Simulation summary

We ran AM05 on trigonal NaBiSeTe in P3m1 and found that its mean electron mass is 0.35 electron masses. In experiments on TiRh (P4/mmm), the volume is 14.95 Å³/atom (diffraction). When B2 TiRh is calculated with GGA-PBEsol, the volume is 14.6 Å³ per atom.